Calculated properties

BiCl₃ [#62]; r²SCAN+rVV10; cell volume per atom 26 Å^3/atom [measured: BiCl3 (Pna21): volume = 27.58 Å³/atom (diffraction)]
CuAm₃GeS₇ [#173]; r2SCAN; cell volume per atom 21 Å^3/atom
LaCoSb₂ [#129]; r2SCAN; cell volume per atom 25 Å^3/atom
CuMnRhO₆ [#15]; r²SCAN+U; cell volume per atom 10 Å^3/atom